Ta3V3GaGe (R3, no. 146) | revPBE (remark: doubtful: it includes the strain energy of another functional's geometry) | ΔEf: -0.12 eV atom⁻¹
cubic strontium zirconate | PET-MAD-S 1.6 (machine-learned potential) | G_Hill: 93.80 GPa | aggregate Young's modulus Y (VRH): 235.0 GPa | elastic tensor component C11: 331.9 GPa | elastic tensor component C12: 71.27 GPa | elastic tensor component C44: 75.09 GPa | Voigt-Reuss-Hill Poisson ratio ν_VRH: 0.252; vs expt.: SrZrO3 (Pnma): Poisson's ratio 0.25; SrZrO3 (perovskite, Pnma): Young's modulus 169.5 GPa (ceramic, pressureless sintered, nanoindentation)
CuSbBr4 (P2/m, no. 10) | DFT (LDA) (remark: without LO-TO splitting) | maximum zone-center phonon frequency (no LO-TO splitting): 195 cm^-1
tetragonal lead titanate | DFT-PBEsol | cell volume per atom: 12.6 Å³ per atom; vs expt.: volume 12.67 Å³/atom (158 K, diffraction)
zirconium carbide (ZrC) (P6_3mc, no. 186) | PET-OMat-S (machine-learned potential) (remark: without LO-TO splitting) | maximum zone-center phonon frequency (no LO-TO splitting): 541 cm^-1
BAlAsSb (P3m1, no. 156) | PET-MAD-S 1.6 (machine-learned potential) | compression modulus: 78 GPa
In2NBr (R3m), on the lattice of In2NI | PBE+D3(BJ) | average nearest-neighbor distance: 2.546 Å | mean Br-site bond distance (CN = 4): 3.027 Å
Heusler Ni2MnIn, (001) in-plane biaxial strain of -2.4%, no out-of-plane cell relaxation | PW91 | N(E) within ~0.2 eV of EF: 0.657 states/eV per atom | Fermi-surface average of vF: 4.703 10⁵ m/s | spin polarisation of the electronic states near the Fermi level: -34.65 % | maximum spin magnetic moment on a single atom: 3.482 μ_B; vs expt.: unstrained Ni2MnIn (Fm-3m): ordered moment 3.7 μB (for Mn, 15 K, XMCD)